Simulation summary

We ran DFT (PBE) on SnO2 (P63/mmc) and found that its calculated band gap is 1.38 eV. When SnO2 (rutile, P42/mnm) is measured, the band gap is 3.8 eV (powder, UV-vis-NIR diffuse reflectance).
When β-GaS (P63/mmc) (+1% biaxial strain in the (0001) plane) is calculated with PBE+D3(BJ), the energy relative to the unstrained cell is 1.534 meV/atom and the mean in-plane stress, positive in tension is 1.284 GPa.
When a 2D form of Bi2Te2S is calculated with DFT (PBE), the electron affinity is 4.54 eV.
When hexagonal MnBaO3 (P6_3mc, No. 186) is calculated with DFT (PBE) (remark: doubtful: it includes the strain energy of another functional's geometry), the formation energy is -2.29 eV/atom.
We ran MS2 on PdPtSbBi (P3m1) (remark: doubtful: it includes the strain energy of another functional's geometry) and found that its formation energy is -0.37 eV/atom.
We ran HSE06@PBE on monoclinic ordered Ba0.5Ca0.5HfO3 (Pm, No. 6) and found that its calculated band gap is 5.33 eV.
We ran DFT (PBE) on GeSiN2O (Cc) and found that its volume is 13.2 Å³/atom.
When cubic Cu2O (Pn-3m, No. 224) (+2.4% biaxial strain in the (001) plane, other dimensions held) is calculated with AM05 (remark: without LO-TO splitting), the highest zone-center phonon is 605 cm-1. In experiments on unstrained Cu2O (Pn-3m), the highest zone-centre phonon is 79 meV (Γ4- (Γ15-) mode).